Simulation summary

With DFT-PBEsol, we obtain for MgZn₂O₃ in P3m1 (-2% uniaxial strain parallel to [11̄00]) a mh* (harmonic average over directions) of 0.793 m0, a total energy per atom referenced to zero strain of 1.849 meV/atom and an axial stress under uniaxial loading (tensile positive) of -2.330 GPa.
Calculations on Rb₂N₂O₃Se₂S in Pm (+1.6% equibiaxial strain in (001)) with HSE06@PBE yield a calculated band-gap energy of 2.0 eV.
With DFT-PBEsol, we obtain for Sr3SnTi2O9 in Cmmm (+0.8% biaxial strain in the (001) plane) a total energy per atom referenced to zero strain of 1.600 meV/atom and a half-trace of the in-plane stress tensor (compression negative) of 2.839 GPa.
With DFT (LDA), we obtain for LiAsO₂ (lithium metaarsenite) in P3m1 a me* of 1.00 m0.
With DFT (r2SCAN), we obtain for CsKNi2F6 in P4/mmm a net magnetic moment μ of 0.0 Bohr magnetons per atom.
Calculations on SnCuO2 in P4mm with PBE+D3(BJ) yield a crystallographic density Dx of 5.803 g/cc, an average nearest-neighbor distance ⟨dNN⟩ of 2.031 Å, a lattice parameter along the a axis of 3.846 Å, a unit-cell parameter c of 4.146 Å and an average Cu-site bond length (4 nearest neighbors) of 1.954 Å.
With DFT-PBE, we obtain for BaHg2SnSe4 in I222 an E_f of -0.7 eV atom⁻¹.
With SevenNet-l3i5 (machine-learned potential), we obtain for K₂SnBr₆ (potassium hexabromostannate(IV)) in P2₁/c (remark: doubtful: it relaxed to a cell whose proportions differ from the given one's by over 8%) a V/N of 37 Å3/atom.
With MACE-MPA-0 (machine-learned potential), we obtain for Nb₂MoN₃ in Immm a V/N of 11 Å3/atom.
With HSE06@PBE, we obtain for Ba₂ZrGeO₆ in Fm3̄m a calculated band-gap energy of 5.8 eV.
Calculations on Na₃As (trisodium arsenide) in Fm3̄m with PBE+D3 yield a minimum optical phonon frequency ω_min at the Γ point (imaginary modes negative) of 93.96 cm^-1.
Calculations on V2WCN2 in Pm with DFT-PBEsol yield a V/N of 10 Å3/atom.
Calculations on WGe₂ (tungsten digermanide) in I4/mmm (pressure: 3 GPa) with PET-OMAD-S (machine-learned potential) yield a minimum optical phonon frequency ω_min at the Γ point (imaginary modes negative) of 172.9 cm^-1.
With DFT (LDA), we obtain for Bi₃Sb₃Se₄S₂ in P3m1 a near-Fermi-level density of states (DOS, window half-width ≈ 0.4 eV) of 0.155 states/eV per atom.
With r²SCAN+D3(BJ), we obtain for GaS (gallium monosulfide) in P6₃/mmc (optimized from the NiAs prototype) (remark: doubtful: it includes the strain energy of another functional's geometry) a relative energy vs. the P63mc polymorph of 333.2 meV/atom.
With DFT-PBEsol, we obtain for Mo4GaSe8 in F-43m (-1.6% biaxial strain in the (001) plane) a calculated band-gap energy of 0.0 eV.
Calculations on BaPbHf₂O₆ in Pmm2 with PBE0@PBE yield a calculated min. direct gap of 5.756 eV.
Calculations on In₂PSb in R3m with DFT (LDA) (remark: doubtful) yield a near-Fermi-level density of states (DOS, window half-width ≈ 0.2 eV) of 0.050 states/eV per atom.
With DFT-PBE, we obtain for Na₄RuIrO₆ in C2 (+0.5% uniaxial strain parallel to [100]) a maximum local spin moment of 1.584 μB.
Calculations on Ru2CoNiAl4 in Cmmm (-1% biaxial strain in the (001) plane) with DFT (r2SCAN) yield a largest Al–ligand distance in the first coordination shell of 2.976 Å and a strain along the (001) plane normal of 0.852 %.
Calculations on GaAl₃N₄ in P3m1 (-0.5% equibiaxial strain in (0001)) with GLLB-SC yield a calculated band-gap energy of 5.3 eV. In the lab, GaAl3N4 (alloy, P63mc) shows a band gap of 5.2 eV (film, doped, 295 K, photoluminescence).
With DFT (LDA), we obtain for Sc₂I₃Br₃ in R3 an E_f of -1.9 eV atom⁻¹.
Calculations on spinel nickel thioindate with DFT (r2SCAN) yield a net magnetic moment μ of 0.3 Bohr magnetons per atom.
Calculations on perovskite potassium trifluoronickelate with PBE0 (remark: not the ground state) yield a net magnetic moment μ of 0.4 Bohr magnetons per atom.
Calculations on Mg₂Gd₃Ni₆ in Im3̄m with PBE+U yield a net magnetic moment μ of 2.0 Bohr magnetons per atom.
Calculations on SnFeGe in Ima2 (collinear AFM, moments changing sign from one (001) plane to the next) with DFT-PBE yield a near-Fermi-level density of states (DOS, window half-width ≈ 0.4 eV) of 0.433 states/eV per atom and a maximum local spin moment of 1.624 μB.
With DFT (r2SCAN), we obtain for Bi₂RuFeO₆ in R3 a net magnetic moment μ of 0.4 Bohr magnetons per atom.
Calculations on LaYAl₂O₆ in P4/mmm with vdW-DF-cx yield a calculated min. direct gap of 3.208 eV.
Calculations on BaPbZr₂O₆ in Pmm2 with r²SCAN+rVV10 yield an E_f of -3.2 eV atom⁻¹.
Calculations on BaPb₃ in R3̄m with DFT-PBE yield a near-Fermi-level density of states (DOS, window half-width ≈ 0.4 eV) of 0.467 states/eV per atom.
Calculations on CaPbSn₂O₆ in Amm2 (pressure: 2 GPa) with SevenNet-l3i5 (machine-learned potential) yield a V/N of 13 Å3/atom.
Calculations on Pb2Sc2Se5 in P-3m1 with rev-vdW-DF2 yield a calculated band-gap energy of 0.3 eV.